Calculated properties

DFT (PBEsol) predicts that Mn₈P₂Sb₅As in Cm, monoclinic has an E_f of -0.12 eV per atom.

hybrid DFT (HSE06) predicts that Cd substituting for Hg in Ag2HgI4 in P-42m (25% Cd) has a theoretical largest gap near EF of 2.291 eV and a theoretical gap between the highest occupied and lowest unoccupied levels of 2.291 eV. When Ag2HgI4 (I-4) is measured, the band gap is 2.45 eV (nanostructure, diffuse reflectance).

EV93 gives Sb on the Se site (Sb_Se) in CdZn₅SeTe₅ in P3m1, trigonal (substitution level 1/4) (remark: doubtful: the moment doesn't fit the electron count, so bands are partly filled on this k-mesh) a net magnetic moment of the simulation cell (spin only) of 0.779 μ_B and a largest local spin magnetic moment μ_spin of 0.176 μ_B.

vdW-DF2 gives the La₃Rh₂CuIn₃(10-10) surface in P-62m, hexagonal (13.0 Å thick) a workfunction of 3.16 eV.

HLE17 predicts that Rb2HgO2 in I4/mmm has a theoretical min. direct gap of 2.906 eV.

PET-OMat-S+D3(BJ) (machine-learned potential) gives a neutral Sb antisite on the Bi site (Sb_Bi) in Ga₂SbBi in P-4m2, tetragonal (32-atom supercell, elemental reference states) an energy of formation of -0.39 eV.

hybrid DFT (HSE06) gives SnSe2 in Fdd2 a theoretical E_gap of 2.33 eV. Experiment gives SnSe2 (P-3m1) a band gap of 1.02 eV.

DSH gives F substituting for O (2-fold site) in MgMoO4 in C2/c (1 in 24) (remark: doubtful) a theoretical largest gap near EF of 3.965 eV. As measured, undoped MgMoO4 (C2/m) has a band gap of 4.97 eV (single crystal, optical absorption edge).

DFT (PBEsol) predicts that a (100) film of Mn2Ga5 (about 9 Å thick) has a theoretical E_gap of 0.00 eV.

DFT (PBEsol) predicts that Al₂SiS in I-42d, tetragonal has a Debye temperature from elastic constants of 463.5 K.

DFT (PBEsol) gives the ScNbGe(001) surface in P4/nmm, tetragonal (7.4 Å thick) a density of electronic states g(E) within roughly 0.2 eV on either side of the Fermi level of 0.962 states/eV per atom.

HISS+SOC gives an ultrathin sheet of La₂PbI₂ in P-3m1, trigonal (1-layer) a CBM depth below vacuum of 4.00 eV.

DFT (PBEsol) gives a neutral vacant C site (Va_C) (site 3 of 3) in GaSi₃C₃N in Pm, monoclinic (32-atom supercell, elemental reference states) an energy of formation of 4.61 eV.

DFT (PBEsol) predicts that a neutral vacant Ta site (Va_Ta) in Ta₃In in Pm-3n, cubic (Ta-rich case, periodic cell with 32 atoms) has an energy of formation of 1.94 eV.

hybrid DFT (HSE06) predicts that the (11-20) surface of Ta2NbWC4 in R3m (7.8 Å film) has a density of electronic states g(E) within roughly 0.2 eV on either side of the Fermi level of 0.280 states/eV per atom.

MS1 predicts that Ta₄W₂Mo₃ in P-3m1, trigonal has a density of electronic states g(E) within roughly 0.4 eV on either side of the Fermi level of 0.612 states/eV per atom.

DFT (PBEsol) gives the Ga₄AlPSb₄(100) surface in Imm2, orthorhombic (4.2 Å thick) a valence band maximum below the vacuum level of 4.77 eV.

r²SCAN+D3(BJ) predicts that HfZr₃Se₆Te₂ in P3m1, trigonal has a density of electronic states g(E) within roughly 0.4 eV on either side of the Fermi level of 0.188 states/eV per atom.

DFT (PBEsol) gives K₂Na₂Ag₂SbBi in Pm, monoclinic a bulk modulus of 21 GPa.

DFT (PBEsol) predicts that the LaPtAs(11-20) surface in P-6m2, hexagonal (6.5 Å thick) has a density of electronic states g(E) within roughly 0.2 eV on either side of the Fermi level of 0.446 states/eV per atom.

hybrid DFT (HSE06) predicts that the V₅Ru₂Fe(100) surface in I4/mmm, tetragonal (4.1 Å thick) has a density of electronic states g(E) within roughly 0.2 eV on either side of the Fermi level of 0.595 states/eV per atom.

DFT (PBEsol) predicts that MgAl₂Se₃S in Cm, monoclinic has an electron effective mass of 0.21 m₀.

optPBE-vdW predicts that Nb6Mo5Al in Immm (remark: doubtful: it includes the strain energy of another functional's geometry) has an E_f of -0.15 eV per atom.

DFT (r2SCAN) predicts that CaNiSi₃ in I4mm, tetragonal has a length of lattice vector a of 4.060 angstrom and a unit-cell parameter c of 9.665 angstrom.